Compound  Space group  System  Method  Remark  Result  experimental value
Al2SiTe  I-42d  Ge substituting for Al, 1 in 16  DD-r2SCANH  -  calculated highest occupied to lowest unoccupied eigenvalue gap 0.000 eV  -
Co1 Ni1 Pt2  Pmm2  neutral missing cobalt atom (V(Co)), calculated in a cell of 32 atoms  PBEsol  -  electronic density of states near the Fermi level (within about 0.4 eV) 1.295 states/eV per atom; near-E_F spin polarization -42.51 %; net spin magnetisation per cell 24.64 μB; maximum site-projected spin moment 1.965 μB  -
ordered Mg0.75Zn0.25O  P-43m  chlorine incorporated on the oxygen sublattice (Cl(O)), substitution level 1/16  LDA  doubtful: it includes the strain energy of another functional's geometry  energy of substitution 3.72 eV  -
β-quartz GeO2  P6222  -  PBEsol  doubtful  harmonic average of the effective mass of holes over crystal directions 3.479 m0  -
Fe5 Mn1 Pd1 Pt1  Amm2  gold incorporated on the palladium sublattice (Au(Pd)), substitution level 1/4  OFR2  doubtful: it includes the strain energy of another functional's geometry  energy of substitution 0.40 eV  -
β-WSi2  -  molybdenum incorporated on the silicon sublattice (Mo(Si)), substitution level 1/18  HSE06  -  calculated highest occupied to lowest unoccupied eigenvalue gap 0.000 eV  -
AlB2-type ScZn2  -  neutral missing zinc atom (V(Zn)), 36-atom host supercell, Sc-rich regime  PBEsol  -  energy of formation 1.23 eV  -
P3 W2 (100)  C2/m  10.4 Å thick layer  vdW-DF  -  electronic density of states near the Fermi level (within about 0.2 eV) 0.441 states/eV per atom  -
Ce1 K1 S2  R-3m  -  PBEsol+SOC  doubtful: the moment doesn't fit the electron count, so bands are partly filled on this k-mesh  maximum site-projected spin moment 0.869 μB; max. abs. orbital moment on a single atom 0.828 μB  ordered moment 0.32 μB (delafossite, rhombohedral, for Ce, 0.072 K, neutron powder diffraction)
EuAgSeF  P4/nmm  -  PBEsol  -  lattice constant a 4.062 Å; unit cell dimension c 9.108 Å; density 7.907 g/cm^3; mean nearest-neighbour distance 2.619 Å; shortest nearest-neighbor distance 2.482 Å  a = 4.154 Å (powder, Rietveld refinement)
Br6 Na3 Sm1  R-3  -  PBEsol  -  electronic density of states near the Fermi level (within about 0.2 eV) 0.819 states/eV per atom; near-E_F spin polarization 100 %; maximum site-projected spin moment 5.205 μB  -
C4 Hf2 Mo1 Nb1 (11-20)  R3m  6.4 Å thick layer  r2SCAN+D3(BJ)+SOC  -  electronic density of states near the Fermi level (within about 0.2 eV) 0.409 states/eV per atom  -
Ga8P5Sb3  R3  -  LDA  -  calculated highest occupied to lowest unoccupied eigenvalue gap 0.000 eV  -
SrYBS4  P21/m  Be substituting for B, 1 in 4  HSE06  -  calculated largest eigenvalue gap in the neighborhood of the Fermi level 2.243 eV; calculated highest occupied to lowest unoccupied eigenvalue gap 0.000 eV  -
Ge7Si5C2  R3m  neutral Ge vacancy (site 7 of 7), 42-atom cell  HSE06  -  electronic density of states near the Fermi level (within about 0.4 eV) 0.152 states/eV per atom  -
orthorhombic Cu2GeSe3  Imm2  silicon incorporated on the germanium sublattice (Si(Ge)), substitution level 1/5  r2SCAN  -  lattice constant a 3.969 Å; b lattice parameter 11.69 Å; unit cell dimension c 5.537 Å; average of the 4 shortest interatomic distances from the doping site 2.333 Å; ΔV_atom/V_atom -0.728 %  -
C2 Cr1 Ta1 (110)  P4/mmm  10.8 Å thick layer  r2SCAN+SOC  doubtful: it includes the strain energy of another functional's geometry  surface formation energy 1.78 J/m²  -
D03 Cu3Al  -  gallium incorporated on the aluminum sublattice (Ga(Al)), substitution level 1/8  PBEsol  -  electronic density of states near the Fermi level (within about 0.4 eV) 0.273 states/eV per atom  -
LaAuGa2  R-3m  Si substituting for Ga, 1 in 16  r2SCAN  -  lattice constant a 4.342 Å; unit cell dimension c 16.26 Å; average of the 10 shortest interatomic distances from the doping site 2.945 Å; ΔV_atom/V_atom -0.382 %  -
ordered In0.25Ga0.75As  Pmm2  -  HSE06  -  calculated largest eigenvalue gap in the neighborhood of the Fermi level 0.943 eV; calculated highest occupied to lowest unoccupied eigenvalue gap 0.943 eV  In0.25Ga0.75As (alloy, F-43m): band gap 1.18 eV (film, strained on GaAs, optical measurement)
B4 Fe3 Mn1  Pmm2  neutral oxygen at an interstitial site (O(i)), 32-atom simulation cell, with respect to the elemental phases  r2SCAN  -  energy of formation 3.73 eV  -
Ta3 W5  Im-3m  neutral nitrogen at an interstitial site (N(i)), 32-atom host supercell, W-rich regime  PET-MAD-S 1.6 (machine-learned potential)  -  energy of formation -0.84 eV  -
Au1 Na2 O2 Rb1  Pnnm  calcium incorporated on the sodium sublattice (Ca(Na)), substitution level 1/16  HSE06  -  calculated largest eigenvalue gap in the neighborhood of the Fermi level 2.850 eV; maximum site-projected spin moment 0.036 μB  -
Ca3AuIn3Ge2  P-62m  -  PET-OMat-S (machine-learned potential)  without LO-TO splitting  highest-frequency Γ mode without LO–TO splitting 203 cm^-1  -